Simulation summary

- GeSiO₄ (C222₁, #20), (110) face, 15.0 Å film: HSE06@PBE calculated bandgap 5.89 eV
- Ti₂MoWSi₈ (C222, #21): PBE calculated bandgap 0.00 eV
- Zn₄Se₂TeS (I4̄2m, #121), (100) face, 11.4 Å film: HSE06@PBE electron affinity 3.70 eV
- lanthanum orthoantimonate (Pbcn, #60), (010) face, 19.4 Å film: PBE electron affinity 2.46 eV
- Ti₃F₆Br₄Cl₂ (C2/m, #12): PET-MAD-S 1.6+D3(BJ) (machine-learned potential) volume per atom 23.8 Å3/atom
- LaMn₂Ge₂ (I4/mmm, #139), (101) face, 11.4 Å film: LDA magnetic moment per atom 0.94 μB/atom
- MnCdV₂O₇ (C2, #5): r2SCAN ΔHf -2.30 eV atom⁻¹
- Hf2S2TeSe (P3m1), neutral S vacancy (site 2 of 4), 36-atom cell: PBE+D3(BJ) (remark: doubtful) electronic density of states near the Fermi level (within about 0.4 eV) 0.261 states/eV per atom
- HfTiZr₂O₈ (P4̄2m, #111): PBEsol0 (remark: doubtful: it includes the strain energy of another functional's geometry) energy of mixing ΔE_mix (reference states: HfZrO₄ and TiZrO₄, both in space group Pban) -10.97 meV/atom
- 1T'-molybdenum ditelluride, 2D sheet, 1 layer: PBE work function Φ 4.39 eV [expt.: MoTe2 (1T' (monoclinic), P21/m): work function 4.5 eV (film, UPS)]
- WMoS₂Se₂ (Cm, #8), 2D sheet, 2 layers: PBE+D3(BJ) (remark: doubtful) CBM effective mass 0.84 m_0
- K₄Na₄AsPCl₂ (Pm, #6): PBEsol volume per atom 28.8 Å3/atom